formula  space group  method  remark  average volume per atom [Å^3/atom]  measured
K2AgVS4 (potassium silver vanadium sulfide)  Fddd  r2SCAN  -  26.4  volume = 26.18 Å³/atom (diffraction)
BiCdO2Cl  P2_1/m  r²SCAN+D4  -  18.7  volume = 18.65 Å³/atom (293 K, diffraction)
CaTiSiO5  C2/c  BEEF-vdW  -  11.9  volume = 11.49 Å³/atom (diffraction)
CeRhIn5 intermetallic  P4/mmm  PBE0  -  23.6  -
CsGeB3O7  Pna2_1  r²SCAN+D4  -  13.6  volume = 13.69 Å³/atom (293 K, diffraction)
α-Cr2O3  -  HSE06  -  9.6  volume = 9.64 Å³/atom (diffraction)
orthorhombic SiP  -  PBE  it relaxed far from the starting structure  24.1  volume = 20.64 Å³/atom (293 K, diffraction)
CuP2 (copper phosphide)  P2_1/c  vdW-DF2  it relaxed far from the starting structure  18.8  volume = 16.14 Å³/atom (diffraction)
parascandolaite (KMgF3)  -  revTPSS  -  12.9  volume = 12.67 Å³/atom (diffraction)
BaLa2ZnO5 (barium lanthanum zinc oxide)  I4/mcm  PBE0  -  15.3  volume = 15.38 Å³/atom (diffraction)
monoclinic CuF2  -  RPBE  -  14.2  volume = 11.57 Å³/atom (diffraction)
half-Heusler YNiSb  -  LAK  -  22.1  volume = 20.96 Å³/atom (diffraction)
alpha-CdSO4  Pmn21  PET-OMat (a learned potential that was trained on PBE), at its own relaxed structure and not DFT's  -  13.1  volume = 12.12 Å³/atom (diffraction)
MnTiO3-I  -  r²SCAN0  -  10.7  volume = 10.89 Å³/atom (diffraction)
antifluorite Li2O  -  PBEsol  -  8.0  volume = 8.18 Å³/atom (diffraction)
L21 Pd2ZrSn  -  B3LYP  -  18.6  -